Calculated properties

formula	space group	case	theory	result	measured
TiAuAl	F-43m, #216	-	DFT (PBEsol)	VRH shear modulus G 58.25 GPa; modulus of elasticity (Hill average) 152.1 GPa; C11 185.4 GPa; C12 102.9 GPa; C44 73.41 GPa	-
Ti2Ni	I4/mmm, #139	-	DFT-LDA	wavenumber of the lowest-lying optical phonon at the Brillouin zone centre (negative if imaginary) 182.5 cm⁻¹	-
zinc-blende ZnS	F-43m	-3% biaxial strain in the (111) plane	DFT (PBEsol)	strain energy 18.73 meV atom⁻¹; mean biaxial stress (tension positive) -5.143 GPa	-
hexagonal delafossite YCuO2	-	at 5 gigapascals	r2SCAN meta-GGA	lattice constant a 3.475 angstrom; lattice constant c 11.30 angstrom; density 5.182 g/cm^3; average nearest-neighbor distance 1.914 angstrom; minimum first-shell distance around O 1.800 angstrom; longest O–X distance (X = first-shell neighbor) 1.800 angstrom	YCuO2 (P63/mmc) at ambient pressure: a = 3.522, c = 11.42 Å (powder)
Hf2GaC	P63/mmc, #194	-	MACE-MPA-0 (machine-learned potential)	incompressibility 127 GPa	-
ZrNbAl4	F-43m	-0.5% biaxial strain in the (001) plane	optB86b-vdW	average volume per atom 16.5 Å³/atom	-
ScIrFeGa	F-43m, #216	-	DFT (PBEsol)	heat of formation -0.48 eV per atom	-
Mg6IrRh2	P-3m1, #164	-	r2SCAN meta-GGA	phonon resistivity ρ_ph perpendicular to c at room temperature 8.772 μΩ-cm; phonon-limited resistivity along the c axis at room temperature 14.66 μΩ-cm; electron-phonon coupling strength λ 0.205; electron mean free path (EMFP) at room temperature 15.90 nm	-
Ni2AgGe	P4/mmm	-	MACE-MPA-0 (machine-learned potential)	average volume per atom 13.3 Å³/atom	-
Hf2Zr2CN	Cmmm, #65	-	PET-OMAD-S (machine-learned potential)	heat of formation -1.06 eV per atom	-
CdLuNO	Pmma, #51	-	DFT (PBEsol)	heat of formation -1.50 eV per atom	-
Nb3Ru4Cu	I4/mmm	-	MS1	average DOS within approximately ±0.2 eV of the Fermi level 0.281 states/eV per atom	-
AuAsTe4	C2/m	at 3 GPa	r2SCAN meta-GGA	theoretical band gap E_g 0.00 eV	-
Na3TaSSe3	R3m, #160	-	DFT (PBEsol)	C33 10.82 GPa; C44 6.37 GPa; ν_VRH 0.316; isotropic aggregate V_P 2.237 km s⁻¹; polycrystalline transverse sound velocity 1.161 km s⁻¹; θ_D^el 109.9 K	-
Mg2Cd3S3Te2	R3m	-	PET-OMat-S+D3(BJ) (machine-learned potential)	average volume per atom 27.8 Å³/atom	-
LiYTe2	P4/mmm, #123	-	HSE06 hybrid DFT	theoretical band gap E_g 0.49 eV	-